DFT results

formula & space group & system & method & volume [Å³/atom] & measured \\
\hline
δ3-MoN & - & -3% strain applied along the [0001] axis & r2SCAN+D3(BJ)-ATM & 10 & unstrained MoN (P63mc): volume = 10.01 Å³/atom (diffraction) \\
La4Se3S2O2 & Amm2 & - & PW91 & 26 & - \\
ZrSiO4 & C2/m & - & PET-MAD-S 1.6 (machine-learned potential) & 12 & ZrSiO4 (I41/amd): volume = 10.94 Å³/atom (diffraction) \\
SiBr4 & P21/c & +1.5% strain applied along the [001] axis & PET-MAD-S 1.6+D3(BJ) (machine-learned potential) & 33 & unstrained SiBr4 (P21/c): volume = 33.91 Å³/atom (147 K, diffraction) \\
ordered Sn0.125Si0.875 & P-43m & - & PET-OMat-S (machine-learned potential) & 22 & - \\
HfVS4 (hafnium vanadium sulfide) & I-4m2 & under an applied pressure of 5 GPa & DFT-PBEsol & 18 & - \\
ZrTaTi2Si4 (zirconium tantalum titanium silicide) & Cmmm & -1% strain applied along the [100] axis & DFT-PBEsol & 15 & - \\
ordered Ba1.5Sr0.5HfO4 & Amm2 & - & DFT-PBEsol & 16 & - \\
4H-Ge & P63/mmc & - & rSCAN & 23 & Ge (Fd-3m): volume = 22.63 Å³/atom (diffraction) \\
ordered Sc0.5In0.5N & C2/m & - & PET-OMAD-S (machine-learned potential) & 12 & - \\
alpha-cristobalite SiO2 & P41212 & at 3 GPa & DFT-PBEsol & 13 & SiO2 (P41212) at ambient pressure: volume = 14.36 Å³/atom (301 K, diffraction) \\
BaAl2TiO6 (barium aluminum titanium oxide) & R32 & under an applied pressure of 4.5 GPa & rigid-ion Morse (force field) & 11 & - \\
Gd3Zn2Si3 (gadolinium zinc silicide) & Cmcm & - & PBE+U & 20 & - \\
ordered CdS0.6Se0.4 & I-4m2 & - & PET-OMAD-S (machine-learned potential) & 26 & - \\
alpha-Si3N4 & P31c & - & DFT-PBEsol & 11 & volume = 10.49 Å³/atom (diffraction) \\
intermetallic AgCu3Ni2Sn2 & Pm & biaxially strained by +1% in the (001) plane & DFT-PBEsol & 14 & - \\
CuAu-ordered InCuSe2 & - & - & SevenNet-l3i5 (machine-learned potential) & 25 & InCuSe2 (I-42d): volume = 24.24 Å³/atom (diffraction) \\
ordered Ga0.75Al0.25N & Amm2 & +2% strain applied along the [010] axis & DFT (r2SCAN) & 11 & - \\
ordered Hf0.25Zr0.75O2 & Amm2 & - & DFT (r2SCAN) & 11 & - \\
YCrO3 (yttrium chromium oxide) & R-3c & biaxially strained by -1% in the (0001) plane & PET-OMat-S (machine-learned potential) & 11 & - \\
Bi2Ti2Sr2OF2 & I4/mmm & - & DFT-PBEsol & 20 & - \\
InBN2 & P3m1 & - & DFT (r2SCAN) & 11 & - \\
MoSi2C3 & P3m1 & - & DFT (LDA) & 11 & - \\
Fe2Si3 (iron silicide) & P-4c2 & -0.75% strain applied along the [100] axis & DFT-PBEsol & 12 & - \\